{"formula": "B2NP", "sg": "P3m1, trigonal", "xc": "GFN1-xTB (tight binding)", "conduction-band effective mass [m₀]": 0.74}
{"formula": "Ag2ZnSiO4", "sg": "I-4, tetragonal", "xc": "HSEsol", "calculated E_g^dir [eV]": 2.400, "hole effective mass (harmonic mean over directions) [m₀]": 1.965}
{"formula": "PtSeTe", "sg": "C2/m", "xc": "PBEsol", "calculated band-gap energy [eV]": 0.00}
{"formula": "In6P5N", "sg": "C222, orthorhombic", "xc": "HISS", "calculated band-gap energy [eV]": 1.13}
{"formula": "YZr2N3", "sg": "I4/mmm", "xc": "PET-MAD-S 1.6 (machine-learned potential)", "V/N [Å^3/atom]": 12.9}
{"formula": "MgTa2O6", "sg": "P42/mnm, tetragonal", "xc": "PBEsol", "static relative permittivity": 31.9, "lab value": "static permittivity = 30.5 (powder, microwave dielectric measurement)"}
{"formula": "Si4C3Ge", "sg": "I-42m, tetragonal", "case": "at 5 GPa", "xc": "vdW-DF3-opt1", "remark": "doubtful: the gap is so narrow that the bands may be crossed or inverted", "calculated band-gap energy [eV]": 0.08}
{"formula": "GaAl4N2P3", "sg": "I-4m2", "xc": "LC-ωPBE", "calculated E_g^dir [eV]": 5.175}
{"formula": "CGe4Si", "sg": "P3m1", "xc": "MACE-MPA-0 (machine-learned potential)", "bulk modulus B_0 [GPa]": 81}
{"formula": "SnSi2Ge2O9", "sg": "C2, monoclinic", "xc": "PBEsol", "polycrystalline transverse sound velocity [km s⁻¹]": 2.946, "elastic Debye temperature θ_D [K]": 430.3}
{"formula": "AgAlSe2", "sg": "P3m1, trigonal", "case": "-1.5% uniaxial deformation along [1-100]", "xc": "GW (G₀W₀@HSE06)", "calculated band-gap energy [eV]": 2.18, "lab value": "unstrained AgAlSe2 (I-42d): band gap = 2.55 eV"}
{"formula": "LaPdIn2Si", "sg": "Imm2, orthorhombic", "xc": "PBEsol", "V/N [Å^3/atom]": 21.5}
{"formula": "Al2Ga2SnAs2Se", "sg": "C2, monoclinic", "xc": "optB86b-vdW", "conduction-band effective mass [m₀]": 0.06}
{"formula": "BaPbBr4", "sg": "P-1", "xc": "r2SCAN+rVV10", "V/N [Å^3/atom]": 38.1}
{"formula": "PbTi2SnO6", "sg": "Amm2", "xc": "OFR2", "calculated band-gap energy [eV]": 1.34}
{"formula": "AlBN2", "sg": "Pm, monoclinic", "case": "at 10 GPa", "xc": "HSE06", "calculated E_g^dir [eV]": 4.439}
{"formula": "Cs2Cd3Zr2S8", "sg": "P-1", "xc": "r2SCAN+rVV10", "remark": "doubtful", "conduction-band effective mass [m₀]": 1.91}
{"formula": "AlAu2Cu9", "sg": "P-3m1, trigonal", "xc": "r²SCAN", "near-Fermi-level density of states (DOS, window half-width ≈ 0.4 eV) [states/eV per atom]": 0.304}
{"formula": "Sc5YN6", "sg": "P-3m1", "xc": "r²SCAN", "bulk modulus B_0 [GPa]": 203}
{"formula": "Mn2C", "sg": "I4/mcm, tetragonal", "case": "constrained to the Mn2B lattice", "xc": "HSE06", "calculated band-gap energy [eV]": 0.00}
{"formula": "TaRu5Al4", "sg": "P4/mmm, tetragonal", "xc": "r²SCAN", "near-Fermi-level density of states (DOS, window half-width ≈ 0.2 eV) [states/eV per atom]": 0.562}
{"formula": "ordered TlGaSe1.5Te0.5", "sg": "R3m, rhombohedral", "case": "+2.4% biaxial (0001) strain at constant perpendicular cell length", "xc": "rVV10", "energy relative to the unstrained structure [meV atom⁻¹]": 7.923, "⟨σ_∥⟩ (tension positive) [GPa]": 1.647}
{"formula": "Ru2SiP", "sg": "P4/mmm, tetragonal", "xc": "PBEsol", "near-Fermi-level density of states (DOS, window half-width ≈ 0.2 eV) [states/eV per atom]": 0.538, "modulus of rigidity (Hill average) [GPa]": 133.0, "Young's modulus (Voigt–Reuss–Hill average) [GPa]": 343.0, "second-order elastic constant C11 [GPa]": 451.5, "second-order elastic constant C12 [GPa]": 180.2, "second-order elastic constant C13 [GPa]": 184.2}
{"formula": "NiRh2", "sg": "I4/mmm, tetragonal", "xc": "PET-OMat-S (machine-learned potential)", "bulk modulus B_0 [GPa]": 222}
{"formula": "rock-salt RbCl", "sg": "Fm-3m", "xc": "LDA", "calculated E_g^dir [eV]": 4.853, "lab value": "band gap = 8.3 eV"}
{"formula": "TiWAlC", "sg": "P-3m1, trigonal", "xc": "r²SCAN", "calculated band-gap energy [eV]": 0.00}
{"formula": "SnPb3", "sg": "R3m, rhombohedral", "xc": "SCAN+rVV10", "remark": "doubtful: it includes the strain energy of another functional's geometry", "formation energy from the elements [eV per atom]": 0.09}
{"formula": "La4Sc", "sg": "I4/m, tetragonal", "xc": "optPBE-vdW", "V/N [Å^3/atom]": 34.2}
{"formula": "Mg2Nb2O7", "sg": "C2/m, monoclinic", "xc": "PBEsol", "bulk modulus B_0 [GPa]": 107}
{"formula": "ZrWN2", "sg": "P-6m2, hexagonal", "xc": "LDA", "remark": "doubtful: it includes the strain energy of another functional's geometry", "formation energy from the elements [eV per atom]": -1.34}
{"formula": "Ga2O3", "sg": "R3m, rhombohedral", "case": "constrained to the Al2O3 lattice", "xc": "LAK", "calculated E_g^dir [eV]": 4.224, "lab value": "unstrained Ga2O3 (β, C2/m): smallest direct gap = 4.9 eV (ARPES)"}
{"formula": "Rb2HgGeSe4", "sg": "I-42m, tetragonal", "case": "(100) biaxial strain, ε = -1.5%", "xc": "HSE06", "calculated band-gap energy [eV]": 2.46}